DFT results

We ran TM on BeHgGe₂P₄ (No. 82) and found that its formation energy per atom is -0.06 eV per atom.
We ran EAM (force field) on Mo16AgAu (C2/m) (+0.8% uniaxial strain along [100]) and found that its ΔE vs. the undeformed cell is 0.876 meV per atom and its uniaxial tensile stress (negative in compression) is 2.172 GPa.
When Cs2ThI6 (Fm-3m) is calculated with MACE-MPA-0 (machine-learned potential), the shear modulus (VRH average) is 3.21 GPa, the Hill Young's modulus EH is 8.23 GPa, the c11 is 9.46 GPa, the c12 is 4.78 GPa, the c44 is 3.96 GPa and the Poisson's ratio (Voigt–Reuss–Hill average) is 0.284.
We ran hybrid DFT (HSE06) on ordered AgCdIn₀.₅Ga₀.₅ (No. 6) (+2.4% biaxial strain in the (001) plane) (remark: doubtful: it relaxed to a cell whose proportions differ from the given one's by over 8%) and found that its N(E) within ~0.2 eV of EF is 0.297 states/eV per atom, its ΔE vs. the undeformed cell is 7.327 meV per atom and its mean in-plane stress σ∥ (positive = tensile) is 2.270 GPa.
We ran PET-OMAD-S+D3(BJ) (machine-learned potential) on Hf3ZrS5Se3 (P3m1) and found that its minimum optical phonon frequency ω_min at the Γ point (imaginary modes negative) is 23.17 1/cm.
When chalcopyrite AgGaTe₂ (at 0.5 GPa) is calculated with MS0, the average volume per atom is 29.7 Å3/atom. In the lab, AgGaTe2 (I-42d) at ambient pressure shows a volume of 29.51 Å³/atom (diffraction).
We ran SG4 on Al₃Se₂S (No. 156) and found that its CBM effective mass is 0.52 m_e.
We ran LAK on BaCaPBr (R-3m) and found that its CBM effective mass is 0.71 m_e.
We ran hybrid DFT (HSE06) on MnCr2GeS6 (R3) (R3 order with 38% unlike pairs) and found that its magnetic moment is 1.10 Bohr magnetons per atom.
We ran LAK on Sn₂MgO₃ (No. 31) and found that its onset of the high-absorption region (α ≥ 10/μm) is 2.126 eV, its reflectance R at λ = 589 nm is 24.64 %, its refractive index n (λ = 589 nm) is 2.895, its absorption index k at 589 nm is 0.443, its refractive index n (λ = 193 nm) is 1.676 and its absorption index k at 193 nm is 0.934.
We ran DFT-PBEsol on Li3In2 (R-3m) and found that its N(E) within ~0.2 eV of EF is 0.207 states/eV per atom.
When RbBrF (No. 139) is calculated with SevenNet-l3i5 (machine-learned potential) (remark: without LO-TO splitting), the highest Γ-point phonon frequency is 296 1/cm.
We ran hybrid DFT (HSE06) on chalcopyrite AgAlSe₂ (+1.6% uniaxial strain along [110], other dimensions held) and found that its calculated bandgap energy is 2.31 eV. Measurements on unstrained AgAlSe2 (I-42d) find a band gap of 2.55 eV.
When Sc₂OsPd (No. 123) is calculated with PET-OMat-S (machine-learned potential), the shear modulus (VRH average) is 57.87 GPa, the Hill Young's modulus EH is 150.7 GPa, the c11 is 225.5 GPa, the c12 is 77.35 GPa, the c13 is 90.25 GPa and the c33 is 178.3 GPa.
When SiGe (I-4) is calculated with PBE0, the calculated smallest valence-to-conduction band gap at the same k-point is 2.499 eV.
When ordered In₀.₆Ga₀.₄Sb₀.₂As₀.₈ (No. 8) is calculated with PET-OMAD-S (machine-learned potential), the compression modulus is 53 GPa.